DFT results

[PBEsol] NaTiNb2O6 in P4/mmm: max. atomic spin moment m_s = 1.991 μB
[PBE] Nb2CSi in R-3m: heat of formation = -0.5 eV atom⁻¹
[PBE] Fe2RuPd2Ni3 in Pmm2: d_max from Ni to its first coordination shell = 2.664 angstrom
[HSEsol] Li2CrSe2 in P-4m2: net spin moment = 0.8 Bohr magnetons per atom
[LAK] MgZn3O4 in Pm: calculated direct band gap = 1.920 eV; vs experiment: MgZn3O4 (alloy, P63mc): band gap 3.83 eV (film, optical absorption)
[PBEsol] InAl3O6 in R32, +2% biaxial strain parallel to (0001): volume = 10 Å^3/atom
[r²SCAN] In2CO in P3m1: calculated band-gap energy = 0.0 eV
[PBEsol] Nb2TiVS8 in Cm: shortest center-to-vertex distance in the Ti coordination polyhedron = 2.243 angstrom, d_max from Ti to its first coordination shell = 2.550 angstrom
[WC] MnSe in R-3m, -1% biaxial strain in the (0001) plane: max. atomic spin moment m_s = 4.167 μB
[PET-MAD-S 1.6 (machine-learned potential)] ZrZn3 in Fm-3m: heat of formation = -0.2 eV atom⁻¹
[rev-vdW-DF2] Hf2S2SeTe in P3m1, +1.2% biaxial strain parallel to (0001): density of states within about 0.2 eV of the Fermi energy = 0.301 states/eV per atom, strain energy = 3.176 meV per atom, mean in-plane normal stress in the tension-positive convention = 1.732 GPa
[HSE06@PBE] PbSiCSe in R3m, pressure: 2 GPa: calculated direct band gap = 1.558 eV
[PBE] Co2Ni2SnGe in P3m1, pressure: 5 GPa: density of states within about 0.2 eV of the Fermi energy = 0.881 states/eV per atom
[PW91] FeNi in R-3m: net spin moment = 1.6 Bohr magnetons per atom; vs experiment: FeNi (alloy, Fm-3m): saturation moment per atom 1.64 μB (magnetic induction)
[PBE] Mn2SbPb in P-6m2, +1% biaxial strain in the (0001) plane: unit cell dimension a = 4.177 angstrom, lattice parameter c = 5.709 angstrom, theoretical density = 8.448 g/cc, ⟨d_NN⟩ = 2.793 angstrom, shortest center-to-vertex distance in the Pb coordination polyhedron = 2.821 angstrom, d_max from Pb to its first coordination shell = 2.821 angstrom
[rVV10] Pb4NF4Cl in Cm: average distance from the Pb site to the atoms in its nearest-neighbour shell = 2.377 angstrom